When CsK₂As [Fm3̄m] is calculated with HSE, the computed direct band gap is 1.57 eV. We ran r²SCAN on GaHf3N5 [C2/m] and found that its computed direct band gap is 1.18 eV. When MnHfN₂ [P3m1] is calculated with HSE, the computed direct band gap is 2.49 eV. When ε-FeO(OH) [Pmn21] is calculated with r²SCAN+U, the computed direct band gap is 2.26 eV. When MoS₃ [C2] is calculated with r²SCAN+rVV10, the computed direct band gap is 1.14 eV. When Ca₅Bi₆NiO₁₂Cl₆ [Amm2] (treated as non-magnetic) is calculated with r²SCAN+rVV10, the computed direct band gap is 1.77 eV. When SrZr3N3S2F [Amm2] is calculated with HSE, the computed direct band gap is 2.19 eV and the computed SOC-corrected band gap is 2.16 eV. We ran r²SCAN+U on TiV₂O₆ [P4₁2₁2] and found that its computed direct band gap is 1.02 eV. We ran HSE on AlB₃O₆ [C2/c] and found that its computed direct band gap is 8.85 eV. We ran r²SCAN on BaHfWO₆ [Pc] and found that its computed direct band gap is 4.11 eV. We ran r²SCAN+rVV10 on Zn₂CrS₄ [C2/m] and found that its computed direct band gap is 0.51 eV. We ran HSE on CuF2·2H2O [Pna21] and found that its computed direct band gap is 4.75 eV. In experiments on BeF2 (amorphous, vitreous), the density is 2 g/cm³. When BeF₂ [C2/c] is calculated with r²SCAN0, the computed direct band gap is 12.26 eV, the calculated density is 2.41 g cm⁻³ and the E_hull (compound itself excluded from the hull) is -2104 meV/atom. When Rb13Fe17O32 [P1] is calculated with r²SCAN+U, the computed direct band gap is 1.61 eV. We ran r²SCAN on Zn₃MoO₅ [Cmc2₁] and found that its computed direct band gap is 1.45 eV. We ran HSE on Fe3ReO8 [C2] and found that its computed direct band gap is 2.27 eV. We ran r²SCAN+U on NiUO₄ [I4₁md] and found that its computed direct band gap is 1.83 eV. Experimentally, BeGeN2 (Pmc21) has a band gap of 4.9 eV (powder, diffuse reflectance). When BeGeN₂ [Pna2₁] is calculated with HSE, the computed direct band gap is 5.03 eV. We ran HSE on TiGeMoO6 [P-421m] and found that its computed direct band gap is 0.88 eV and its calculated density is 5.61 g cm⁻³. When CrSe [P4/nmm] is calculated with HSE, the computed direct band gap is 1.64 eV. We ran r²SCAN+rVV10 on Sn₂SiO₄ [P4₂/mbc] and found that its computed direct band gap is 1.41 eV. When Li6Mn2ON2S [Pc] is calculated with HSE, the computed direct band gap is 1.43 eV. We ran HSE on In₂SnTe [I4̄2d] and found that its computed direct band gap is 0.32 eV and its computed SOC-corrected band gap is 0.12 eV. When Zn₃GaN₃ [R3m] is calculated with HSE, the computed direct band gap is 0.95 eV.